First-principles data

When Bi₄SSe₂ in R3̄m, no. 166 is calculated with r2SCAN+D3(BJ), the volume is 29.9 Å³/atom.
When ScAgTe2 in P-421m is calculated with r2SCAN+D3(BJ)-ATM, the volume is 26.4 Å³/atom.
When AlGaInN₄Sc in Cm, no. 8 is calculated with PET-OMat-S (machine-learned potential), the volume is 10.9 Å³/atom.
When AlAu₂ in P6̄2m, no. 189 is calculated with rev-vdW-DF2, the volume is 16.7 Å³/atom.
We ran rev-vdW-DF2 on 3R-molybdenum(IV) selenide ((0001) biaxial strain, ε = +2.4%) and found that its volume is 21.2 Å³/atom.
When Bi₂O₇Si₂ in C2/m, no. 12 (at a pressure of 6 GPa) is calculated with mBEEF, the volume is 13.3 Å³/atom.
We ran vdW-DF3-opt2 on Ta3In3Al2 in P-62m and found that its volume is 18.7 Å³/atom.
When CNSi₂Ta₄ in P3̄m1, no. 164 is calculated with LDA, the volume is 13.3 Å³/atom.
When CHf₂Zr₂ in P3̄m1, no. 164 is calculated with LDA, the volume is 18.1 Å³/atom.
When ZnZr₂ in I4/mmm, no. 139 is calculated with GGA-PBEsol, the volume is 19.7 Å³/atom.
When Ni₂V in Cmcm, no. 63 is calculated with MACE-MPA-0 (machine-learned potential), the volume is 11.6 Å³/atom. Experiment gives Ni2V (Immm) a volume of 11.57 Å³/atom (diffraction).
When ZnBiBr in Cmcm is calculated with r2SCAN+D3(BJ)-ATM, the volume is 31.3 Å³/atom.
When sulfurous dichloride (SOCl₂) in P2₁/m, no. 11 (at a pressure of 4 GPa) is calculated with r2SCAN+D3(BJ), the volume is 19.4 Å³/atom.
We ran r2SCAN+D3(BJ) on SrBi2O4 in C2/m (-0.75% biaxial strain in the (100) plane) and found that its volume is 17.7 Å³/atom.
We ran LDA on B5P2As2Sb in R3m and found that its volume is 13.3 Å³/atom.
We ran HISS on GeRu in P6/mmm, no. 191 and found that its volume is 16.1 Å³/atom.
When C₃Sn₂Ti in P6₃mc, no. 186 is calculated with GGA-PBEsol, the volume is 14.9 Å³/atom.
We ran GGA-PBEsol on CuRuVZn in F4̄3m, no. 216 and found that its volume is 12.8 Å³/atom.
When CGaSc₃ in P6₃/mmc, no. 194 is calculated with HSE12s, the volume is 18.4 Å³/atom.
We ran PET-MAD-S 1.6 (machine-learned potential) on PtSc₃Si₂Y₃ in P6̄2m, no. 189 and found that its volume is 22.7 Å³/atom.
When CaHfPt2Sn in I-4m2 is calculated with HSE, the volume is 22.0 Å³/atom.
We ran HSE on Cd₄Se₅Sn in I4/mmm, no. 139 (under uniaxial strain of -2% in the [110] direction) and found that its volume is 23.6 Å³/atom.
We ran optB88-vdW on tungsten digermanide (WGe₂) in I4/mmm, no. 139 (under uniaxial strain of +1% in the [110] direction) and found that its volume is 16.0 Å³/atom.
We ran PET-OMAD-S (machine-learned potential) on Ba₂GaO₆Sb in Fm3̄m, no. 225 and found that its volume is 13.1 Å³/atom.